Formula & Symmetry & expt. & Method & Remark & Result \\
\hline
orthorhombic NaOsO$_3$ & Pnma & - & r²SCAN+D3 & in its own antiferromagnetic order & net magnetic moment μ 0.00 Bohr magnetons per atom \\
tetragonal MnNi & P4/mmm & a = 2.61, c = 3.49 Å (diffraction) & vdW-DF2 & - & length of lattice vector a 2.622 Å; c-axis lattice parameter 3.653 Å \\
rhombohedral sulfur & R$\bar{3}$ & S (orthorhombic, Fddd): Debye temperature = 165 K (0 to 10 K, calorimetric) & GGA-PBEsol & - & longitudinal wave velocity v$_l$ 2.71 km s⁻¹; v$_T$ 1.67 km s⁻¹; Debye temperature 178 K \\
zircon-type lutetium phosphate & - & band gap = 8.27 eV (approximate value) & BLYP & - & calculated minimum direct energy gap 5.75 eV \\